First-principles data

We ran PBE on spinel cadmium gallate [#227] and found that its cell volume per atom is 12.0 A^3/atom.

We ran PET-OMat-S (machine-learned potential) on ordered Ta0.5Nb0.5As0.5P0.5 [#44] (+2% uniaxial strain along [100]) and found that its cell volume per atom is 17.0 A^3/atom.

We ran rev-vdW-DF2 on ilmenite-type zinc metastannate and found that its cell volume per atom is 11.7 A^3/atom.

As measured, unstrained Li2AgSb (F-43m) has a volume of 17.83 Å³/atom (diffraction). We ran PET-MAD-S 1.6 (machine-learned potential) on Li2AgSb [Cmcm] (+0.8% biaxial strain in the (001) plane) and found that its cell volume per atom is 20.9 A^3/atom.

We ran WC on Pd5RuGe3 [#38] and found that its cell volume per atom is 15.0 A^3/atom.

When Bi2RuAlO6 [#148] is calculated with PBEsol, the cell volume per atom is 11.5 A^3/atom.

In the lab, LiNbO3 (R-3) shows a volume of 11.26 Å³/atom (diffraction). We ran PBEsol on ilmenite lithium niobate and found that its cell volume per atom is 11.0 A^3/atom.

When GeC [R-3m] is calculated with SevenNet-0 (machine-learned potential), the cell volume per atom is 12.6 A^3/atom.

We ran MACE-MPA-0 (machine-learned potential) on AgTiS2 [#12] and found that its cell volume per atom is 19.5 A^3/atom.

We ran SevenNet-l3i5 (machine-learned potential) on Mg3SSe2 [P3m1] (-1.5% uniaxial strain along [11-20]) and found that its cell volume per atom is 25.5 A^3/atom.

When ordered W0.75Mo0.25S0.5Te1.5 [#6] (-1% biaxial strain in the (001) plane) is calculated with PBE+D3(BJ), the cell volume per atom is 22.9 A^3/atom.

When Pb4AsTe2Br [#2] (P-1 order) is calculated with PBE, the cell volume per atom is 33.8 A^3/atom.